{"compound": "rubidium trisulfide (Rb2S3)", "space_group": "Cmc21, No. 36", "method": "LDA", "remark": "doubtful: the differences between the cells may be largely numerical noise or rounding", "reciprocal of the direction-averaged inverse hole effective mass [mₑ]": 3.001}
{"compound": "ilmenite iron(II) titanate", "space_group": "R-3, No. 148", "method": "PBE", "density [g/cc]": 4.776, "average nearest-neighbour interatomic distance [Å]": 1.939, "unit-cell parameter a [Å]": 5.090, "lattice constant c [Å]": 14.11, "average Ti-site bond length (6 nearest neighbors) [Å]": 2.004, "measured": "density = 4.79 g/cm³ (ilmenite, 298 K, X-ray density), a = 5.093, c = 14.055 Å (ilmenite)"}
{"compound": "cubic barium titanate", "system": "-1.6% biaxial strain in the (001) plane", "method": "rigid-ion Morse (force field)", "volume per atom [Å^3/atom]": 13, "measured": "unstrained BaTiO3 (Pm-3m): volume = 12.86 Å³/atom (diffraction)"}
{"compound": "RbBiF6", "space_group": "R-3", "method": "GW (G₀W₀@PBE)", "theoretical E_gap [eV]": 6.8}
{"compound": "PbVCrO4", "space_group": "Pnma", "method": "PBE+U", "volume per atom [Å^3/atom]": 12}
{"compound": "HfPtS4", "space_group": "P2/m, No. 10", "system": "+2% biaxial strain in the (100) plane, other dimensions held", "method": "vdW-DF-C09", "remark": "without LO-TO splitting", "maximum zone-center phonon frequency (no LO-TO splitting) [cm^-1]": 340}
{"compound": "alpha′-CoFe", "method": "PBEsol", "magnetic moment per atom [μB per atom]": 2.2, "measured": "saturation moment per atom = 2.5 μB (ordered CsCl type, 298 K, atomically ordered, approximate value)"}
{"compound": "GaHfN2F", "space_group": "P-6m2, No. 187", "method": "PET-MAD-S 1.6 (machine-learned potential)", "G_Hill [GPa]": 39.94, "isotropic Young's modulus in the Voigt–Reuss–Hill (VRH) scheme [GPa]": 111.8, "c11 [GPa]": 247.3, "c12 [GPa]": 181.8, "c13 [GPa]": 69.76, "c33 [GPa]": 580.8}
{"compound": "LiMgPtSn", "space_group": "F-43m, No. 216", "method": "MACE-MPA-0 (machine-learned potential)", "ΔH_f [eV per atom]": -0.7}
{"compound": "Hf3TiO8", "space_group": "P-4m2", "method": "GW (G₀W₀@PBE)", "theoretical E_gap [eV]": 4.0}
{"compound": "orthorhombic palladium monosilicide", "system": "+1.5% biaxial strain in the (010) plane", "method": "PET-OMat-S (machine-learned potential)", "volume per atom [Å^3/atom]": 15, "measured": "unstrained PdSi (Pnma): volume = 14.51 Å³/atom (diffraction)"}
{"compound": "Zn2SnGeO6", "space_group": "R3, No. 146", "system": "+1% biaxial strain in the (0001) plane", "method": "PET-OMAD-S (machine-learned potential)", "energy relative to the unstrained structure [meV/atom]": 2.473, "average in-plane stress (tensile positive) [GPa]": 3.744}
{"compound": "GeYSbSe4", "system": "2D form, on the lattice of GeBiSbSe4", "method": "PBE", "ionisation energy [eV]": 5.8}
{"compound": "yttrium niobate (YNbO4)", "space_group": "P21, No. 4", "method": "PBEsol", "reciprocal of the direction-averaged inverse hole effective mass [mₑ]": 1.906}
{"compound": "Li3TiFe4O8", "space_group": "P-1", "method": "PBE+U", "ΔH_f [eV per atom]": -2.1}
{"compound": "LiMgGa2", "space_group": "P2/m, No. 10", "method": "r2SCAN", "remark": "doubtful", "unit-cell parameter a [Å]": 4.908, "unit-cell parameter b [Å]": 6.006, "average Mg-site bond length (12 nearest neighbors) [Å]": 2.944}
{"compound": "Co3Ni2Si10", "space_group": "I4/mmm, No. 139", "system": "-2.4% biaxial strain in the (110) plane", "method": "PBE", "unit-cell parameter a [Å]": 3.813, "lattice constant c [Å]": 26.26, "density [g/cc]": 5.008, "average nearest-neighbour interatomic distance [Å]": 2.304, "shortest Co nearest-neighbour distance [Å]": 2.290, "maximum distance from Co to its first-shell neighbors [Å]": 2.324}
{"compound": "PbCdSSe", "space_group": "P3m1, No. 156", "system": "+1% uniaxial strain along [11-20]", "method": "r2SCAN", "reciprocal of the direction-averaged inverse hole effective mass [mₑ]": 0.528, "energy relative to the unstrained structure [meV/atom]": 0.373, "stress along the uniaxial loading direction (positive for tension) [GPa]": 0.529}
{"compound": "ZrNbF6", "space_group": "Fm-3m, No. 225", "system": "-1.5% biaxial strain in the (001) plane", "method": "PBE", "theoretical E_gap [eV]": 0.0}
{"compound": "Ti2AlN3", "space_group": "P-3m1, No. 164", "method": "LDA", "theoretical E_gap [eV]": 0.0}
{"compound": "NbMoN2", "space_group": "P-6m2", "method": "r2SCAN", "D(E) averaged from about 0.2 eV below to about 0.2 eV above E_F [states/eV per atom]": 0.456, "mean Fermi speed [10⁵ m/s]": 4.759}
{"compound": "Sn2GeSi", "space_group": "P-4m2, No. 115", "method": "PBEsol", "unit-cell parameter a [Å]": 4.283, "lattice constant c [Å]": 6.039, "density [g/cc]": 5.070, "average nearest-neighbour interatomic distance [Å]": 2.613, "shortest Sn nearest-neighbour distance [Å]": 2.605, "maximum distance from Sn to its first-shell neighbors [Å]": 2.635}
{"compound": "ZrHfO4", "space_group": "Pmmn, No. 59", "method": "r2SCAN", "density [g/cc]": 8.307, "average nearest-neighbour interatomic distance [Å]": 2.064, "unit-cell parameter a [Å]": 3.581, "unit-cell parameter b [Å]": 3.582, "lattice constant c [Å]": 10.40, "average Hf-site bond length (4 nearest neighbors) [Å]": 2.058}
{"compound": "CaAl2ZrO6", "space_group": "P4/mmm, No. 123", "method": "HSE06@PBE", "theoretical E_gap [eV]": 3.7}